Calculated properties

When zinc-blende gallium arsenide in F-43m (-1% axial strain in the [111] direction) is calculated with PBEsol, the V/N is 22.5 Å³ per atom. Measurements on unstrained GaAs (F-43m) find a volume of 22.59 Å³/atom (diffraction).
We ran PET-OMAD-S (machine-learned potential) on orthorhombic Si$_2$GeO$_6$ in C222 (biaxially strained by -2% in the (001) plane) and found that its V/N is 14.4 Å³ per atom.
When tetragonal Pb$_2$TiZrO$_6$ in P4/mmm is calculated with SevenNet-l3i5+D3(BJ) (machine-learned potential), the V/N is 13.5 Å³ per atom.
When trigonal AlGaAs$_2$ in P3m1 is calculated with PBE, the V/N is 23.7 Å³ per atom.
When rhombohedral Zr$_5$CN$_4$ in R-3m is calculated with RPBE, the V/N is 12.5 Å³ per atom.
When MgZnHgTe3 in Imm2 (-1% biaxial strain in the (001) plane) is calculated with PBEsol, the V/N is 31.6 Å³ per atom.
When monoclinic Zr$_5$C$_2$N$_3$ in C2/m (-0.75% axial strain in the [100] direction) is calculated with SevenNet-0 (machine-learned potential), the V/N is 12.6 Å³ per atom.
We ran WC on diamond cubic silicon in Fd-3m and found that its V/N is 20.4 Å³ per atom. As measured, it has a volume of 20.02 Å³/atom (300 K, diffraction).
When tetragonal Ba$_2$ZrTiO$_6$ in P4/mmm (P4/mmm symmetry prior to optimization) is calculated with MACE-MPA-0 (machine-learned potential), the V/N is 14.3 Å³ per atom.
We ran PBE+rVV10L on 2H-tantalum disulfide (at 6 GPa) and found that its V/N is 17.9 Å³ per atom. When TaS2 (P63/mmc) at ambient pressure is measured, the volume is 19.18 Å³/atom (diffraction).
When hexagonal AgAl in P-6m2 (biaxially strained by -1.6% in the (0001) plane) is calculated with PET-OMat-S (machine-learned potential), the V/N is 16.5 Å³ per atom. As measured, unstrained AgAl (R-3m) has a volume of 17.18 Å³/atom (diffraction).
We ran optB88-vdW on tetragonal Ca$_2$ZnN$_2$ in I4/mmm (+2.4% axial strain in the [110] direction) and found that its V/N is 16.2 Å³ per atom. In experiments on unstrained Ca2ZnN2 (I4/mmm), the volume is 16.26 Å³/atom (diffraction).
When rhombohedral Pb$_5$S$_2$SeTe$_2$ in R3m is calculated with LDA, the V/N is 29.1 Å³ per atom.
We ran SevenNet-0 (machine-learned potential) on Cu5Pt3 in P-6m2 and found that its V/N is 14.2 Å³ per atom.
When tetragonal LaCo$_2$C$_2$ in I4/mmm is calculated with PBE, the V/N is 12.3 Å³ per atom.
When rhombohedral GeSi$_4$C$_5$ in R3m is calculated with PET-OMat-S (machine-learned potential), the V/N is 10.8 Å³ per atom.
When zinc-blende SiGe (-2% axial strain in the [111] direction) is calculated with optB86b-vdW, the V/N is 21.3 Å³ per atom.
When hexagonal AgMnO$_2$ in P6$_3$/mmc is calculated with r2SCAN, the V/N is 12.4 Å³ per atom.
We ran SevenNet-0 (machine-learned potential) on orthorhombic Pd$_3$Au$_2$CuSn$_2$ in Pmm2 and found that its V/N is 17.1 Å³ per atom.
We ran PET-MAD-S 1.6+D3(BJ) (machine-learned potential) on rhombohedral Na$_2$ZrMoO$_6$ in R3 and found that its V/N is 11.9 Å³ per atom.
When tetragonal Sr$_2$ZrSnO$_6$ in I4/m (-0.8% axial strain in the [001] direction) is calculated with PBEsol, the V/N is 13.5 Å³ per atom.
We ran PET-MAD-S 1.6 (machine-learned potential) on tetragonal Cd$_2$SSe in P4/mmm and found that its V/N is 21.6 Å³ per atom.
When rhombohedral Ta$_4$CrC$_5$ in R-3m (biaxially strained by -1% in the (10-10) plane) is calculated with PBEsol, the V/N is 10.4 Å³ per atom.
When Cd2SnZnO4 in Pmm2 is calculated with LDA, the V/N is 15.0 Å³ per atom.